First-principles data

Within r2SCAN, PbCdSn2S4 (C2/m, monoclinic) is found to have a volume of 24.5 Å³/atom.
Within r2SCAN, Cs2NaLiSe2 (P-4m2, tetragonal) is found to have a volume of 31.7 Å³/atom.
BeZnSe2 (Pmn21, orthorhombic) was studied in PBEsol+D3, where its volume equals 19.0 Å³/atom.
BaAuGe (P63/mmc, hexagonal) was studied in LDA, where its volume equals 26.6 Å³/atom.
R-diniobium pentoxide (ε_[010] = +2%, uniaxial) was studied in PBEsol, where its volume equals 14.0 Å³/atom. Experiment gives unstrained Nb2O5 (C2/m) a volume of 14.64 Å³/atom (diffraction).
Within r2SCAN, Y2Ge (R-3m) is found to have a volume of 30.6 Å³/atom.
Within r2SCAN, Al3BN4 (P-43m, cubic) ((110)-plane biaxial strain: +1%) is found to have a volume of 9.4 Å³/atom.
rock-salt SnTe (Fm-3m) (+3% uniaxial strain along [110]) was studied in PBEsol, where its volume equals 31.2 Å³/atom. In experiments on unstrained SnTe (Fm-3m), the volume is 31.55 Å³/atom (diffraction).
Within rigid-ion Morse (force field), NiCoO2 (R-3m, rhombohedral) is found to have a volume of 13.2 Å³/atom.
Within PET-OMAD-S (machine-learned potential), TiMo3 (Fm-3m, cubic) is found to have a volume of 15.2 Å³/atom.
Within HSE06+D3, carbon dioxide (P42/mnm, tetragonal) (remark: doubtful: two programs disagree under rVV10) is found to have a volume of 15.1 Å³/atom. Experiment gives CO2 (Pa-3) a volume of 14.82 Å³/atom (150 K, diffraction).
SnCuP (P-62m, hexagonal) was studied in LDA, where its volume equals 17.0 Å³/atom.